{"compound": "In2CO", "space_group": "P3m1", "method": "optB86b-vdW", "calculated band gap E_g [eV]": 0.00}
{"compound": "nickel metavanadate", "system": "two-dimensional crystal", "method": "PBEsol+U", "calculated band gap E_g [eV]": 2.25}
{"compound": "clausthalite (lead selenide)", "system": "under uniaxial strain of -3% in the [111] direction, other dimensions fixed", "method": "HSE06@PBE", "calculated band gap E_g [eV]": 0.45, "observed": "unstrained PbSe (Fm-3m): band gap = 0.27 eV (powder, diffuse reflectance)"}
{"compound": "Li2Pt4BiAsO8", "space_group": "P4mm", "method": "PBE", "calculated band gap E_g [eV]": 0.53}
{"compound": "η2-AlCu", "space_group": "C2/m", "system": "+1.6% uniaxial strain along [100]", "method": "PBEsol", "calculated band gap E_g [eV]": 0.00, "observed": "unstrained AlCu (C2/m): band gap = 0 eV (metallic, no gap)"}
{"compound": "Ca2ZnN2", "space_group": "I4/mmm", "system": "+0.8% biaxial strain in the (001) plane", "method": "HSE06@PBE", "calculated band gap E_g [eV]": 1.87, "observed": "unstrained Ca2ZnN2 (crystalline Ca2ZnN2, I4/mmm): band gap = 1.6 eV (powder)"}
{"compound": "HfWN2", "space_group": "P-6m2", "system": "uniaxial strain ∥ [0001]: -2.4%", "method": "WC", "calculated band gap E_g [eV]": 0.00}
{"compound": "cubic bismuth trifluoride", "method": "PBE", "calculated band gap E_g [eV]": 3.96}
{"compound": "HfSnS2Se2", "system": "two-dimensional crystal, uniaxial strain ε_yy = -1%, y in-plane and ⊥ shortest lattice vector", "method": "PBEsol", "calculated band gap E_g [eV]": 0.00}
{"compound": "rock salt calcium selenide", "system": "uniaxial strain ∥ [111]: +1.2%", "method": "PBE0", "calculated band gap E_g [eV]": 3.73, "observed": "unstrained CaSe (NaCl structure, Fm-3m): band gap = 3.85 eV (2 K, indirect, X-Gamma)"}
{"compound": "ordered Sn0.25Ge0.625Si0.125", "space_group": "P3m1", "method": "r2SCAN", "calculated band gap E_g [eV]": 0.00}
{"compound": "lithium niobate", "space_group": "P4mm", "method": "HSE06@PBE", "remark": "doubtful: the cells may differ in a second way, such as a distortion that only some of them made, so their differences needn't come from the stated change", "calculated band gap E_g [eV]": 3.85, "observed": "LiNbO3 (trigonal, R3c): band gap = 4.2 eV (single crystal)"}